Simulation summary

DFT-r2SCAN gives Cu as a dilute alloying solute in ScZrW2MoC5 [Pmn21, orthorhombic] a solution enthalpy ΔH_sol of copper of 3.11 eV, a ΔH_sol(Cu) at saturation of 3.11 eV, a V(cell with one Cu solute) − V(pristine cell) of 9.6 Å³ and an excess of the dissolution enthalpy at saturation over its element-referenced value of 0.00 eV. DFT-r2SCAN gives La4NiN2 [Cmcm, orthorhombic] an enthalpy of formation of -0.89 eV per atom. DFT-r2SCAN predicts that an YHfPt6(0001) slab [R-3m, rhombohedral] has a work function Φ of 4.33 eV. DFT-r2SCAN predicts that Ni8Zn3Ga3Sn10 [R3m, rhombohedral] has a bulk modulus K of 105 GPa. Measurements on InSb0.5As0.5 (alloy, zinc blende, F-43m) find a band gap of 0.11 eV (film, 5 K, magneto-infrared transmission). DFT-HSE06 gives ordered InSb0.5As0.5 [P41212, tetragonal] a calculated minimum direct energy gap of 0.46 eV and a calculated band gap in the presence of spin-orbit coupling of 0.28 eV. r2SCAN+rVV10 predicts that PbHg6Al8Te20 [I-4, tetragonal] has a shear modulus μ of 17 GPa and an E-modulus of 43 GPa. GW (G0W0 from r2SCAN) predicts that Zn8Ge6IrNbO24 [P-1, triclinic] (start: r²SCAN) has a calculated energy band gap of 2.21 eV. DFT-HSE06 gives K3TaTe4 [I-43m] a calculated energy band gap of 1.86 eV. r2SCANh gives Cu16B15PS32 [P-4, tetragonal] an enthalpy of formation of -0.43 eV per atom. r2SCAN+rVV10 predicts that Co2GeSe [Pmc21, orthorhombic] has a ρ_calc of 8.21 g/cm³, a formation energy with respect to competing phases of 124 meV/atom, a cohesive energy of the solid of 4.29 eV per atom and a N(EF) of 0.35 per eV per atom. r2SCAN+U predicts that BaNiO3 [R-3m] has an enthalpy of formation of -1.84 eV per atom. r2SCANh predicts that Ag8PbMg16CdGa6S32 [P1] has a calculated energy band gap of 1.74 eV.